Computed values

Crystal  Space group  System  experiment  Functional  Remark  Result
hexagonal H$_3$O$_3$Pr  -  -  -  r2SCAN  doubtful  hole mass (harmonic mean over directions) 8.467 m_e
Cd$_2$MgS$_3$  P6$_3$mc, No. 186  -  -  HSE06@PBE  -  calculated band gap 2.57 eV
K$_4$Mn$_2$O$_5$Rb$_2$  P4$_2$/mnm, No. 136  -  -  PBE+U  -  volume 22.6 Å³ per atom
Mo$_2$S$_4$Se$_2$W  P3m1, No. 156  -  -  SCAN  -  mean electron effective mass 0.62 electron masses
Al$_2$C$_3$Ti$_5$ MAX phase  -  -0.5% (10-10) biaxial strain  unstrained Al2C3Ti5 (R-3m): a = 3.064, c = 48.23 Å (powder, X-ray diffraction)  PBEsol  -  lattice constant c 47.97 Å; density 4.270 g/cm³; mean distance to the nearest neighbour 2.235 Å; shortest distance from C to its first shell of neighbours 2.053 Å; longest distance from C to its first shell of neighbours 2.176 Å; strain normal to the (10-10) plane 0.218 %
Cs2CdPbF6  Fm-3m  -  -  LDA  -  bulk modulus 68 GPa
B11 ZrAg  P4/nmm  -  -  optB88-vdW  -  density of states within about 0.2 eV of the Fermi level 0.559 states/eV per atom; mean Fermi velocity 5.028 10⁵ m/s
C$_4$Ge$_3$Si$_7$  R3m, No. 160  -2.25% (0001) biaxial strain  -  PBE  -  strain normal to the (0001) plane 1.401 %
C$_2$HfSi  R3m, No. 160  -  -  r2SCAN  doubtful  hole mass (harmonic mean over directions) 1.095 m_e
PdS$_5$Ta$_2$  -  sheet  -  LDA  -  work function 5.82 eV
w-aluminium nitride  -  using the GaN cell parameters  unstrained AlN (P63mc): band gap 6.1 eV (direct)  HSE06  -  calculated smallest direct gap 4.848 eV
CaHf$_2$O$_6$Pb  P4/mmm, No. 123  -  -  PBEsol  -  formation energy -2.99 eV per atom
Hg2SSe  P-4m2  +0.5% uniaxial strain along [001]  -  PBEsol  -  lattice constant a 4.244 Å; lattice constant c 6.051 Å; density 7.804 g/cm³; mean distance to the nearest neighbour 2.585 Å; shortest distance from Se to its first shell of neighbours 2.650 Å; longest distance from Se to its first shell of neighbours 2.650 Å
HfO$_8$Ti$_2$Zr  C2/m, No. 12  uniaxially strained by -1.5% along [001]  -  CHGNet 0.3.0 (machine-learned potential)  -  energy relative to the unstrained cell 1.083 meV/atom; uniaxial stress, positive in tension -1.924 GPa
Sr3HfSnO7  I4mm  +0.75% biaxial strain in the (001) plane  -  PBEsol  -  mean electron effective mass 0.44 electron masses
HfPtS$_4$  P2/m, No. 10  +2% (100) biaxial strain  -  PBE+D3(BJ)  -  longest distance from S to its first shell of neighbours 2.557 Å; strain normal to the (100) plane -1.791 %